Calculated properties

MgPd2Sn (P63/mmc) by r²SCAN => ΔH_f -0.6 eV/atom
VMo (P4/nmm) by GGA-PBE => ΔH_f -0.1 eV/atom
TlCuS (P4/nmm) by r²SCAN+rVV10 => ΔH_f -0.3 eV/atom; vs expt.: formation enthalpy -0.3051 eV/atom (298 K, EMF of cells with a Cu+ solid electrolyte)
Ir2ZnB (P63/mmc) by r²SCAN => ΔH_f -0.3 eV/atom
ordered Sr0.5Ca0.5ZnF4 (I-4) by r²SCAN+rVV10 => ΔH_f -3.4 eV/atom
GdSBr (Pmmn) by r²SCAN+rVV10 => ΔH_f -2.3 eV/atom
ZrBiH (P-6m2) by r²SCAN+rVV10 => ΔH_f -0.5 eV/atom
LaHfN2 (R-3m) by r²SCAN => ΔH_f -1.8 eV/atom
Ni3Al2Ge (Cmcm) by r²SCAN => ΔH_f -0.5 eV/atom
α-PtO2 (P-3m1) by r²SCAN+D4 => ΔH_f -0.6 eV/atom; vs expt.: PtO2 (phase not stated): formation enthalpy -0.464 eV/atom (298 K)
ThPd3 (Pm-3m) by r²SCAN => ΔH_f -0.9 eV/atom; vs expt.: ThPd3 (P63/mmc): formation enthalpy -344.4 kJ/mol (high-temperature direct synthesis calorimetry)
BaBe4Si3 (P4/mmm) by r²SCAN => ΔH_f 0.1 eV/atom
NaErMgCl6 (C2) by r²SCAN+rVV10 => ΔH_f -2.4 eV/atom
K2LiBi (P63/mmc) by HSE06+D3 => ΔH_f -0.5 eV/atom
ThFe2Si2 (I4/mmm), treated as non-magnetic by r²SCAN => ΔH_f -0.5 eV/atom
CeOs4P3 (P4/mmm) by r²SCAN => ΔH_f -0.5 eV/atom